K6CdCl8 (Fm-3m) / PET-MAD-S 1.6 (machine-learned potential) (remark: without LO-TO splitting) / top zone-centre optical mode: 202 cm-1
LaLuS3 (C2/m) / MACE-MPA-0 (machine-learned potential) (remark: without LO-TO splitting) / top zone-centre optical mode: 320 cm-1
ordered Sb0.5P0.5As2Ga2 (Cm) / GFN1-xTB (tight binding) (remark: without LO-TO splitting) / top zone-centre optical mode: 316 cm-1
SiC (Amm2), +3% equibiaxial strain in (001) / PBEsol (remark: without LO-TO splitting) / top zone-centre optical mode: 848 cm-1 [experiment: unstrained SiC (3-layer polytype, F-43m): highest zone-centre phonon 795 cm⁻¹ (Raman)]
In3GaTe2Se2 (P3m1) / PET-OMAD-S+D3(BJ) (machine-learned potential) (remark: without LO-TO splitting) / top zone-centre optical mode: 252 cm-1
rhombohedral BaTiO3 (R3m), -0.8% equibiaxial strain in (10-10) / PBE (remark: without LO-TO splitting) / top zone-centre optical mode: 536 cm-1 [experiment: unstrained BaTiO3 (R3m): highest zone-centre phonon 522 cm⁻¹ (single crystal, Raman scattering)]
ordered InGa0.5Al0.5O3 (R3) / PBEsol (remark: without LO-TO splitting) / top zone-centre optical mode: 646 cm-1
ordered Cd0.5Zn0.5Te (R3m) / MACE-MPA-0 (machine-learned potential) (remark: without LO-TO splitting) / top zone-centre optical mode: 158 cm-1
Ba6GeN2Te (P-6m2) / MACE-MPA-0 (machine-learned potential) (remark: without LO-TO splitting) / top zone-centre optical mode: 346 cm-1
ordered InTe0.25Se0.25S0.5 (P3m1) / rVV10 (remark: without LO-TO splitting) / top zone-centre optical mode: 246 cm-1
ordered Mg0.5Cd0.5S0.5Se0.5 (P3m1), constrained to the MgZnSSe lattice / PBE (remark: without LO-TO splitting) / top zone-centre optical mode: 372 cm-1
rock-salt AgCl (Fm-3m), +1.6% biaxial strain in the (111) plane / GFN1-xTB (tight binding) (remark: without LO-TO splitting) / top zone-centre optical mode: 129 cm-1 [experiment: unstrained AgCl (Fm-3m): highest zone-centre phonon 105 cm⁻¹ (290 K, far-infrared reflection)]
Ga3Zn (Pm-3m) / PBEsol (remark: without LO-TO splitting) / top zone-centre optical mode: 165 cm-1
Ge3Si (P3m1), +1.2% biaxial strain in the (0001) plane / GFN1-xTB (tight binding) (remark: without LO-TO splitting) / top zone-centre optical mode: 311 cm-1
RuCuAl4 (P4/nmm), +2% equibiaxial strain in (001), other strain components zero / PET-OMat-S (machine-learned potential) (remark: without LO-TO splitting) / top zone-centre optical mode: 296 cm-1
TlGaPAs (R3m), constrained to the InGaPAs lattice / PBEsol (remark: without LO-TO splitting) / top zone-centre optical mode: 347 cm-1
Y2InN3 (P-3m1) / PBE (remark: without LO-TO splitting) / top zone-centre optical mode: 548 cm-1
calomel (HgCl), constrained to the HgBr lattice / r²SCAN+D3(BJ) (remark: without LO-TO splitting) / top zone-centre optical mode: 263 cm-1 [experiment: unstrained HgCl (I4/mmm): highest zone-centre phonon 275 cm⁻¹ (Raman scattering)]
ordered In0.2Ga0.8As0.5Sb0.5 (Cm) / PET-OMat-S (machine-learned potential) (remark: without LO-TO splitting) / top zone-centre optical mode: 240 cm-1
ZrO2 (P42/nmc), -3% [001] uniaxial strain / PET-OMat-S (machine-learned potential) (remark: without LO-TO splitting) / top zone-centre optical mode: 649 cm-1 [experiment: unstrained ZrO2 (tetragonal, P42/nmc): highest zone-centre phonon 648 cm⁻¹ (powder, Raman spectroscopy)]
HfMo (Cmmm) / PBEsol (remark: without LO-TO splitting) / top zone-centre optical mode: 179 cm-1
cubic SrSnO3 (Pm-3m) / PBE (remark: without LO-TO splitting) / top zone-centre optical mode: 653 cm-1
hexagonal La2O3, -2.4% equibiaxial strain in (0001) / MS2 (remark: without LO-TO splitting) / top zone-centre optical mode: 446 cm-1 [experiment: unstrained La2O3 (P-3m1): highest zone-centre phonon 408 cm⁻¹ (single crystal, Raman spectroscopy)]
Pd3Au2NiSn2 (Pmm2) / SevenNet-0 (machine-learned potential) (remark: without LO-TO splitting) / top zone-centre optical mode: 162 cm-1